Simulation summary

With GGA-PBE, we obtain for ordered MoS$_{1.5}$Se$_{0.5}$ in P3m1, No. 156 a computed bandgap of 0.68 eV. As measured, MoS1.5Se0.5 (alloy, P63/mmc) has an optical gap of 1.79 eV (1 layer, photoluminescence). With GGA-PBEsol, we obtain for MnFeNi6 in Cmmm (+1.5% biaxial strain in the (001) plane) a computed bandgap of 0.00 eV. With HSE06@PBE, we obtain for Mg$_4$H$_2$O$_5$ in P$\bar{3}$m1, No. 164 (uniaxially strained by +1% along [1$\bar{1}$00]) a computed bandgap of 6.09 eV. Calculations on macedonite (PTO) (uniaxially strained by +0.8% along [110]) with r²SCAN yield a computed bandgap of 2.11 eV.